With r2SCAN+rVV10, we obtain for CuCo (#221) a net magnetic moment μ of 0.89 Bohr magnetons per atom. With LDA, we obtain for Ag₂FePd₃ (#123) a net magnetic moment μ of 0.62 Bohr magnetons per atom. With SCAN, we obtain for theta-manganese mononitride (+0.8% equibiaxial strain in (001)) a net magnetic moment μ of 0.00 Bohr magnetons per atom. With HSE12s, we obtain for HgMn₂SeTe₂ (#8) (remark: not the ground state) a net magnetic moment μ of 1.67 Bohr magnetons per atom. Calculations on CoAs₂O₆ (#162) with GGA-PBEsol (remark: not the ground state) yield a net magnetic moment μ of 0.33 Bohr magnetons per atom. Calculations on Ir₂Mn (#65) with GGA-PBEsol (remark: doubtful: two programs disagree under PBEsol) yield a net magnetic moment μ of 0.62 Bohr magnetons per atom. Calculations on Ni₇Mn (#225) (-2.25% (001) biaxial strain, out-of-plane dimension fixed) with GGA-PBEsol yield a net magnetic moment μ of 0.94 Bohr magnetons per atom. Calculations on GaFeMn₂ (#123) with LDA (VWN) yield a net magnetic moment μ of 1.35 Bohr magnetons per atom. In experiments on GaFeMn2 (tetragonal Heusler (D0_22-type), I4/mmm), the saturation moment per atom is 0.1775 μB (5 K, magnetometry). With AM05+SOC, we obtain for MnAuPt₆ (#225) (remark: not the ground state) a net magnetic moment μ of 0.59 Bohr magnetons per atom. Calculations on TaFeF₆ (#225) with GGA-PBEsol yield a net magnetic moment μ of 0.38 Bohr magnetons per atom. Calculations on B19 AuTi (#51) (-2% equibiaxial strain in (100)) with HSE yield a net magnetic moment μ of 0.65 Bohr magnetons per atom. With HISS, we obtain for GaFe (#191) a net magnetic moment μ of 1.27 Bohr magnetons per atom. Calculations on Pt₈Co (#139) with vdW-DF2 yield a net magnetic moment μ of 0.44 Bohr magnetons per atom. With r²SCAN, we obtain for Cd₂CoO₃ (#9) (remark: not the ground state) a net magnetic moment μ of 0.51 Bohr magnetons per atom. Calculations on PbMn₃ (#99) with r²SCAN yield a net magnetic moment μ of 0.00 Bohr magnetons per atom. Calculations on VCa₃O₄ (#65) with HISS (remark: not the ground state) yield a net magnetic moment μ of 0.38 Bohr magnetons per atom. Calculations on manganese ditelluride (#194) with r2SCAN+rVV10 (remark: not the ground state) yield a net magnetic moment μ of 1.06 Bohr magnetons per atom. Calculations on Mo₂TiCN₂ (#156) with WC yield a net magnetic moment μ of 0.05 Bohr magnetons per atom. With r2SCAN+SOC, we obtain for HfRuFeAl (F-43m) a net magnetic moment μ of 0.23 Bohr magnetons per atom. With LDA, we obtain for FePtNi (I4mm) (+0.8% biaxial strain in the (110) plane) a net magnetic moment μ of 1.18 Bohr magnetons per atom. With r2SCANh, we obtain for CuAcSO₆ (#149) a net magnetic moment μ of 0.22 Bohr magnetons per atom. With r²SCAN, we obtain for Au₈FeMnSc₂ (#139) a net magnetic moment μ of 0.64 Bohr magnetons per atom. With vdW-DF, we obtain for NiFe₃B₂ (#42) a net magnetic moment μ of 1.06 Bohr magnetons per atom. With HSE, we obtain for L21 SnCo₂Mn (sheared by +2.25% between the [110] and [001] axes) a net magnetic moment μ of 1.86 Bohr magnetons per atom. When unstrained SnCo2Mn (Fm-3m) is measured, the saturation moment per atom is 1.27 μB.